DFT results

compound; symmetry; system; theory; remark; maximum zone-center phonon frequency (no LO-TO splitting) [cm^-1]; expt.
monoclinic Sc4GeAsTe2; P2/m; -; PET-OMat-S (machine-learned potential); without LO-TO splitting; 245; -
orthorhombic Pb3SnSe3Te; Amm2; -; PET-MAD-S 1.6 (machine-learned potential); without LO-TO splitting; 134; -
orthorhombic InB3N4; Amm2; -; PET-OMat-S (machine-learned potential); without LO-TO splitting; 1735; -
LiCd3Ta2Pd18; I4mm; -; PET-OMAD-S (machine-learned potential); without LO-TO splitting; 332; -
4H-germanium carbide; -; -; PBEsol; without LO-TO splitting; 771; -
hexagonal Ta4ZnGaC2; P-6m2; -; PET-OMAD-S (machine-learned potential); without LO-TO splitting; 685; -
tetragonal AgGeSeF; P4/nmm; -; PET-MAD-S 1.6 (machine-learned potential); without LO-TO splitting; 259; -
tetragonal LaEuNi2O6; P4/mmm; -; MACE-MPA-0 (machine-learned potential); without LO-TO splitting; 549; -
cubic KBaSb; F-43m; -; LDA; without LO-TO splitting; 121; -
LaIr2In2; I4/mmm; -; HSE06; without LO-TO splitting; 215; -
trigonal Sr2CN2H2; P-3m1; -; PET-MAD-S 1.6 (machine-learned potential); without LO-TO splitting; 2074; -
hexagonal PtZn2Ge; P63/mmc; -; MACE-MPA-0 (machine-learned potential); without LO-TO splitting; 192; -
C7H10O5; P1; at 4 GPa; rVV10; without LO-TO splitting; 3116; -
Sr2Co4CuSb3; P-4m2; -; SevenNet-l3i5 (machine-learned potential); without LO-TO splitting; 189; -
tetragonal Li2BaCrO4; I-42m; -; LC-ωPBE; without LO-TO splitting; 774; -
orthorhombic CClN; Pmmn; at 1.5 GPa; r2SCAN+D3(BJ); without LO-TO splitting; 2272; CClN (Pmmn) at ambient pressure: highest zone-centre phonon = 2210 cm⁻¹ (polycrystal, 78 K, Raman)